First-principles data

## GaAlBAs3 (space group P3m1), -3% biaxial strain in the (0001) plane
HSE06 results
calculated energy band gap: 1.10 eV

## tetragonal SrTiO3, under uniaxial strain of +2% in the [100] direction, other dimensions fixed
r2SCAN results
calculated energy band gap: 2.19 eV
measured: unstrained SrTiO3 (perovskite, I4/mcm): band gap = 3.26 eV (single crystal, 3 K, optical absorption)

## I8BrCl3 (space group P1), -2.25% biaxial strain in the (100) plane, other dimensions held
DD-r2SCANH results
calculated energy band gap: 2.56 eV

## BaMg2Se3 (space group Immm)
DD-RSH-CAM results
calculated energy band gap: 2.92 eV

## Tl2ZrBr6 (space group C2/m)
HSE06 results
calculated energy band gap: 3.65 eV

## MgIn2S4 (space group I-42m), lattice parameters set to MgIn2Se4 values
HSE06 results
calculated energy band gap: 2.45 eV

## AuHg2AlS4 (space group I-42m)
PBEsol results
calculated energy band gap: 0.00 eV

## YScIn2N4 (space group C2/m)
HSE06 results
calculated energy band gap: 2.95 eV

## HfSi2S6 (space group P-31m)
PBE0 results
calculated energy band gap: 2.62 eV

## Sr2ZnO3 (space group Pnma)
BLYP results
calculated energy band gap: 2.85 eV

## NaAsCO (space group R-3)
PBEsol+D3 results
calculated energy band gap: 1.61 eV

## Na3BiSe4 (space group I-42m)
DSH results
calculated energy band gap: 2.53 eV

## CoMn (space group R-3m)
PBEsol results
calculated energy band gap: 0.00 eV

## Zr3Te (space group Pm-3m)
HISS results
calculated energy band gap: 0.00 eV

## Cu3Ga (space group Fm-3m)
HISS results
calculated energy band gap: 0.00 eV

## YAlN2 (space group P3m1), under uniaxial strain of +3% in the [1-100] direction, other dimensions fixed
GW (G0W0 from r2SCAN) results
calculated energy band gap: 2.69 eV

## Mg3MoP4 (space group Pmn21), uniaxial strain ε = -0.5% along [100]
HSE06 results
calculated energy band gap: 1.24 eV

## AlGaS2 (space group Cm)
DD-PBE0 results
calculated energy band gap: 2.83 eV

## ScPtRh2 (space group P4/mmm), at 10 GPa
PBEsol results
calculated energy band gap: 0.00 eV

## ordered GaP0.2Sb0.8 (space group R3m)
LDA results
calculated energy band gap: 0.00 eV

## K4BeP2 (space group R-3m)
evGW0@r2SCAN results
calculated energy band gap: 2.64 eV

## Pb2CdS3 (space group Immm), +4.5% biaxial strain in the (001) plane
PBEsol results
calculated energy band gap: 0.34 eV

## GaVO4 (space group Cmcm)
HSE06 results
calculated energy band gap: 4.71 eV

## Ge2Si2C (space group R3m), +2.4% equibiaxial strain in (0001), other strain components zero
HSE06 results
calculated energy band gap: 0.00 eV

## Mn2PtGe (space group P4/mmm), under uniaxial strain of -3.6% in the [100] direction, other dimensions fixed
HSE06 results
calculated energy band gap: 0.00 eV

## RhCu (space group P4/nmm)
HSE06 results
calculated energy band gap: 0.00 eV

## MgZn2O3 (space group I-4m2), -1.5% biaxial strain parallel to (110)
HSE06 results
calculated energy band gap: 3.16 eV
measured: MgZn2O3 (alloy, P63mc): band gap = 3.99 eV (film, optical transmission)

## ReB2-type RuB2 (space group P63/mmc), uniaxial strain ε = +2% along [0001]
r2SCAN-L results
calculated energy band gap: 0.00 eV
measured: unstrained RuB2 (orthorhombic layered, puckered boron honeycomb, Pmmn): band gap = 0 eV (metallic, no gap)

## In2Al3PAs4 (space group I-4m2)
optB88-vdW results
calculated energy band gap: 0.97 eV

## LiIn4F5 (space group I4/m)
r2SCAN results
calculated energy band gap: 0.98 eV

## FrTl2NbS4 (space group I-42m), -1.6% uniaxial strain along [110]
HSE06 results
calculated energy band gap: 3.32 eV

## Ca2CrMoO8 (space group I-4m2)
LDA results
calculated energy band gap: 2.78 eV